Simulation summary

Experimentally, BaNa2 (P63/mmc) has a = 7.393, c = 11.999 Å (diffraction). With r2SCAN meta-GGA, we obtain for C14 Laves phase BaNa2 [P63/mmc, no. 194] a cell parameter a of 7.405 Å and a cell parameter along the c axis of 11.91 Å.
Calculations on boron on the zinc site (site 2 of 3) in S2 Se1 Zn3 [P21] (1 in 12) with r2SCAN+rVV10 (remark: doubtful) yield a total magnetic moment per cell of 0.193 Bohr magnetons and a highest spin magnetic moment among all atomic sites of 0.043 Bohr magnetons.
Calculations on a (11-20)-oriented film of ordered Cs1.5Rb1.5Bi (about 10 Å thick) with DFT (PBEsol) yield a near-Fermi-level density of states (DOS, window half-width ≈ 0.2 eV) of 0.847 states/eV per atom.
With vdW-DF-cx, we obtain for ordered Mg0.25Hg0.5Zn0.25Te (11-20) [R3m, no. 160] (9.0 Å film) a calculated band gap of 1.41 eV.